triclinic Ba6Al4(B6O13)(B6O14)(BO3)2 (P-1) by DFT-PBEsol → cell parameter a 7.021 Å, unit cell dimension b 13.874 Å, unit-cell parameter c 14.671 Å, α 86.43 °, lattice angle β 89.21 °, γ 83.70 °
Fe2As (P4/nmm) by vdW-DF-cx → cell parameter a 3.564 Å, unit-cell parameter c 5.798 Å; vs experiment: a = 3.634, c = 5.985 Å (Cu2Sb type)
Cu12Sb4S13 (I-43m) by revPBE → cell parameter a 10.500 Å; vs experiment: a = 10.327 Å (tetrahedrite)
green phase BaSm2CuO5 by r2SCAN0 → cell parameter a 12.333 Å, unit cell dimension b 5.735 Å, unit-cell parameter c 7.254 Å; vs experiment: a = 12.405, b = 5.744, c = 7.283 Å (diffraction, on the paper's own axes)
rhombohedral PtTe (R-3m) by RPBE → cell parameter a 4.041 Å, unit-cell parameter c 21.404 Å; vs experiment: a = 3.953, c = 19.794 Å (single crystal, 200 K, single-crystal X-ray diffraction)
H-phase Ti2CS by RPBE → cell parameter a 3.227 Å, unit-cell parameter c 11.338 Å; vs experiment: a = 3.21, c = 11.2 Å (hexagonal)
orthorhombic SbF3 (Ama2) by DFT-r2SCAN → cell parameter a 7.213 Å, unit cell dimension b 7.434 Å, unit-cell parameter c 4.897 Å; vs experiment: a = 7.26, b = 7.46, c = 4.95 Å (single crystal, single-crystal diffraction, on the paper's own axes)
Heusler Ni2MnSn by OFR2 → cell parameter a 5.978 Å; vs experiment: a = 6.05 Å (L2_1 Heusler)
antifluorite K2S by DFT-PBE → cell parameter a 7.461 Å; vs experiment: a = 7.39 Å (fluorite, X-ray diffraction)
trigonal SrBi2O6 (P-31m) by vdW-DF-cx → cell parameter a 5.595 Å, unit-cell parameter c 5.338 Å; vs experiment: a = 5.541, c = 5.34 Å (diffraction)
cubic BaTiO3 (Pm-3m) by DFT-PBE → cell parameter a 4.019 Å; vs experiment: a = 4.01 Å (cubic perovskite)
α-SnS (Pnma) by SCAN → cell parameter a 11.227 Å, unit cell dimension b 3.941 Å, unit-cell parameter c 4.549 Å; vs experiment: a = 11.201, b = 3.988, c = 4.332 Å (powder XRD, on the paper's own axes)
Tb3Fe5O12 (Ia-3d) by optB86b-vdW → cell parameter a 12.351 Å; vs experiment: a = 12.435 Å (diffraction)
TaNi3 (P21/m) by OFR2 → cell parameter a 4.485 Å, unit cell dimension b 5.062 Å, unit-cell parameter c 8.536 Å, lattice angle β 100.82 °; vs experiment: a = 4.532, b = 5.125, c = 8.632 Å (quoted cell, on the paper's own axes)
cubic RuSe2 (Pa-3) by BEEF-vdW → cell parameter a 6.041 Å; vs experiment: a = 5.93 Å (C2 (pyrite type), diffraction)
crednerite (CuMnO2) by BLYP → cell parameter a 5.914 Å, unit cell dimension b 2.912 Å, unit-cell parameter c 5.965 Å, lattice angle β 104.20 °; vs experiment: a = 5.592, b = 2.883, c = 5.892 Å (on the paper's own axes)
monoclinic NbSe3 (P21/m) by SCAN → cell parameter a 10.259 Å, unit cell dimension b 3.499 Å, unit-cell parameter c 15.772 Å, lattice angle β 109.38 °
cerussite (PbCO3) (Pnma) by DFT-r2SCAN → cell parameter a 6.095 Å, unit cell dimension b 5.189 Å, unit-cell parameter c 8.529 Å; vs experiment: a = 5.19 Å (oP20, on the paper's own axes)
Mo2N (I41/amd) by revPBE+D3 → cell parameter a 4.214 Å, unit-cell parameter c 7.856 Å; vs experiment: a = 4.2, c = 8 Å (diffraction)
francisite (BiCu3O2(SeO3)2Cl) by r2SCAN+D3 → cell parameter a 6.301 Å, unit cell dimension b 9.626 Å, unit-cell parameter c 7.200 Å; vs experiment: a = 6.354, b = 9.63, c = 7.22 Å (diffraction, on the paper's own axes)
cubic MgCr2O4 (Fd-3m) by B3LYP → cell parameter a 8.386 Å; vs experiment: a = 8.333 Å (picrochromite, spinel, 299 K, X-ray diffraction)
ZnTe by vdW-DF2 → cell parameter a 6.364 Å; vs experiment: a = 6.101 Å (powder, X-ray diffraction)
YCu2 (Imma) by DFT-HSE06 → cell parameter a 4.464 Å, unit cell dimension b 6.820 Å, unit-cell parameter c 7.170 Å; vs experiment: a = 4.308, b = 6.891, c = 7.303 Å (diffraction, on the paper's own axes)
L12-ordered Fe3Pt by PBE+D3 → cell parameter a 3.697 Å; vs experiment: a = 3.73 Å (L1_2 cubic)